DFT results

We ran DFT (r2SCAN) on BaSrPt (Pnma) and found that its share of sunlight that a flat surface absorbs is 51 %, its plasmonic quality −ε1/ε2 at 633 nm is 0.57, its reflectance at 633 nm is 53 % and its transmittance of daylight through a film 10 nm thick is 57 %.
When potassium sulfite (P-3m1) is calculated with r2SCAN+rVV10, the density is 2.53 g/cm³, the energy above competing phases is 89 meV/atom and the cohesive energy is 4.15 eV/atom.
We ran DFT (r2SCAN) on LiTaMnAs (F-43m) and found that its formation energy is -0.1 eV per atom.
We ran DFT (r2SCAN) on thorium monoarsenide (P6_3/mmc) and found that its calculated band gap is 0.0 eV.
When La2NiPt (Amm2) is calculated with linear response in PBEsol, the electron-phonon coupling λ is 0.49.
When Cs2Hg3PbBi4 (P-4m2) is calculated with DFT (r2SCAN), the volume is 37 Å³ per atom.
When Y3Ge2S3 (I4/mmm) is calculated with r2SCAN+rVV10, the formation energy is -1.8 eV per atom.
We ran r2SCAN+rVV10 on lithium hexafluorophosphate (R-3) and found that its formation energy is -3.0 eV per atom.
We ran DFT (r2SCAN) on LuRh2Ge2 (I4/mmm) and found that its magnetic moment is 0.0 μB per atom.
We ran DFT (r2SCAN) on TaCrH3 (P4/nmm) and found that its largest atomic moment is 2.78 μB, its magnetisation is 0.00 T, its size of the spin polarisation at Fermi level is 0.0 % and its lead of parallel spins over the best other order is -412.7 meV per magnetic atom.
We ran DFT (r2SCAN) on Zr5Pb3S (P63/mcm) and found that its magnetic moment is 0.0 μB per atom.
We ran DFT (r2SCAN) on LuAlC (P-3m1) and found that its formation energy is -0.3 eV per atom.
As measured, Sc4BCl6 (Pbam) has a volume of 23.41 Å³/atom (diffraction). When Sc4BCl6 (Pbam) is calculated with r2SCAN+rVV10, the volume is 23 Å³ per atom.
When LiBe2BS4 (I-4) is calculated with DFT (r2SCAN), the magnetic moment is 0.0 μB per atom.
When K2SiF6 (Fm-3m) is measured, the formation enthalpy is -2956 kJ/mol (298.15 K, National Bureau of Standards evaluated thermochemical data). When hieratite (potassium fluorosilicate) is calculated with vdW-DF-cx, the formation energy is -3.2 eV per atom.
When Ca2YOF5 (P3m1) is calculated with DFT (r2SCAN), the magnetic moment is 0.0 μB per atom.